DFT results

We ran DFT-r2SCAN on GaAlP$_{2}$ (P$\bar{4}$m2) ((001) biaxial strain, ε = -1%) and found that its hole effective mass (harmonic mean over directions) is 0.292 m_0, its elastic strain energy is 1.781 meV per atom and its average in-plane stress (tensile positive) is -1.513 GPa.

Measurements on BP (adamantine, F-43m) at ambient pressure find a band gap of 2.0 eV (300 K). When zinc blende BP (at p = 20 GPa) is calculated with DFT-PBEsol, the theoretical energy band gap is 0.97 eV.

When CaCuP (P6$_{3}$/mmc) is calculated with DFT-r2SCAN (remark: doubtful), the DOS near E$_{F}$ (about ±0.2 eV) is 0.055 states/eV per atom.

Measurements on unstrained Ag (Fm-3m) find a resistivity of 1.63 μΩ cm (bulk), a resistivity of 1.6 μΩ cm (bulk) and an electron–phonon coupling constant of 0.11 (tunnelling). We ran DFT-PBEsol on 4H-Ag (P63/mmc) (-4.5% biaxial strain in the (0001) plane) and found that its ρ$_{ab}$ (phonon-limited, 300 K) is 1.516 μΩ cm, its ρ$_{ph}$(300 K) along c is 1.857 μΩ cm, its λ$_{ep}$ is 0.122 and its mean free path of electrons at 300 K is 52.77 nm.

We ran DFT-PBEsol on Rb$_{2}$Sb$_{2}$Al$_{2}$O$_{7}$ (P$\bar{3}$m1) (remark: doubtful) and found that its hole effective mass (harmonic mean over directions) is 3.706 m_0.

We ran DFT-PBEsol on B2 RuAl (Pm$\bar{3}$m) ((001) biaxial strain, ε = -2%) and found that its in-plane ρλ product is 5.382 10⁻¹⁶ Ω m², its ρλ along the c-axis is 5.604 10⁻¹⁶ Ω m², its elastic strain energy is 12.06 meV per atom and its average in-plane stress (tensile positive) is -7.432 GPa.

Experiment gives BaCl2 (Fm-3m) a volume of 32.95 Å³/atom (diffraction). We ran DFT-PBEsol on cubic BaCl$_{2}$ and found that its atomic volume is 31.4 Å³ per atom.

When TiWCuAl (F$\bar{4}$3m) is calculated with DFT-r2SCAN, the elastic constant C$_{44}$ is 71.39 GPa, the intraband plasma frequency ω$_{p}$ (isotropic average) is 2.223 eV, the direction-averaged resistivity scaling figure of merit (ρ$_{0λ}$) is 21.17 10⁻¹⁶ Ω m², the polycrystalline Poisson's ratio ν (Hill average) is 0.355, the longitudinal wave speed c$_{L}$ in a polycrystal is 5.041 km s⁻¹ and the S-wave velocity of the polycrystalline material is 2.392 km s⁻¹.

We ran DFT-HSE06 on 3R-CuRhO$_{2}$ and found that its theoretical smallest direct gap is 3.005 eV.

When T2-MgAl2C2 (P-3m1) (-1% uniaxial strain along [11-20]) is calculated with HSE03, the theoretical energy band gap is 2.31 eV.

When SrGaSnH (P3m1) (biaxially strained by +1.6% in the (0001) plane, cell otherwise fixed) is calculated with DFT-PBEsol, the lowest Γ-point phonon frequency excluding acoustic modes (imaginary reported as negative) is 100.3 cm-1.

Experimentally, BN (F-43m) at ambient pressure has a volume of 5.91 Å³/atom (diffraction). When c-BN (at p = 8 GPa) is calculated with non-SCC DFTB (tight binding), the atomic volume is 6.2 Å³ per atom.

We ran PET-OMAD-S (machine-learned potential) on TlBiS$_{2}$ (R$\bar{3}$m) and found that its Voigt–Reuss–Hill shear modulus is 21.74 GPa, its VRH Young's modulus is 55.82 GPa, its elastic constant C$_{11}$ is 77.81 GPa, its elastic constant C$_{12}$ is 23.84 GPa, its elastic constant C$_{13}$ is 31.87 GPa and its elastic constant C$_{33}$ is 57.87 GPa.

We ran DFT-PBEsol on Ta$_{3}$Ru$_{2}$Ti (P4/mmm) and found that its DOS near E$_{F}$ (about ±0.2 eV) is 0.698 states/eV per atom, its Voigt–Reuss–Hill shear modulus is 64.53 GPa, its VRH Young's modulus is 177.0 GPa, its elastic constant C$_{11}$ is 283.5 GPa, its elastic constant C$_{12}$ is 238.5 GPa and its elastic constant C$_{13}$ is 182.4 GPa.

When L11 PtCu (R$\bar{3}$m) (at p = 5 GPa) is calculated with DFT-PBEsol, the ρ$_{ab}$ (phonon-limited, 300 K) is 2.514 μΩ cm, the ρ$_{ph}$(300 K) along c is 4.551 μΩ cm, the λ$_{ep}$ is 0.137 and the mean free path of electrons at 300 K is 30.21 nm.

Experiment gives NbC (Fm-3m) a zone-centre TO phonon of 17 THz (zone-centre optical mode, TO and LO not distinguished). When NbC (P-6m2) is calculated with PET-OMAD-S (machine-learned potential) (remark: without LO-TO splitting), the maximum zone-center phonon frequency (no LO-TO splitting) is 471 cm-1.